{"compound": "GeSi5N8", "space_group": "Pm", "system": "-0.5% biaxial strain in the (010) plane", "method": "HSE06@PBE", "calculated lowest direct bandgap [eV]": 5.806}
{"compound": "GST124", "system": "freestanding sheet", "method": "WC", "calculated lowest direct bandgap [eV]": 0.853}
{"compound": "2H-molybdenum ditelluride", "method": "rev-vdW-DF2", "average volume per atom [Å³/atom]": 25, "lab value": "volume = 24.96 Å³/atom (diffraction)"}
{"compound": "rhombohedral nickel carbonate", "space_group": "R-3c", "system": "moments aligned ferromagnetically", "method": "DFT-PBE", "average volume per atom [Å³/atom]": 9, "lab value": "NiCO3 (R-3c): volume = 9.05 Å³/atom (diffraction)"}
{"compound": "orthorhombic Zr2SrBa3O8", "space_group": "Amm2", "system": "+1.5% strain applied along the [001] axis", "method": "DFT-PBE", "average volume per atom [Å³/atom]": 17}
{"compound": "cubic silver(II) fluoride", "space_group": "Fm-3m", "method": "PBE+D3(BJ)", "average volume per atom [Å³/atom]": 13, "lab value": "AgF2 (Pbca): volume = 13.59 Å³/atom (diffraction)"}
{"compound": "MnGe4Se2Te3", "space_group": "I4mm", "system": "+1% uniaxial strain along [001]", "method": "SevenNet-l3i5 (machine-learned potential)", "average volume per atom [Å³/atom]": 25}
{"compound": "Heusler SnMnNi2", "method": "DFT-r2SCAN", "DOS near EF (about ±0.2 eV) [states/eV per atom]": 0.530, "average band velocity magnitude at EF [10⁵ m/s]": 5.582, "spin polarization ratio near the Fermi energy [%]": -24.57, "highest spin moment of any atom [μ_B]": 3.805}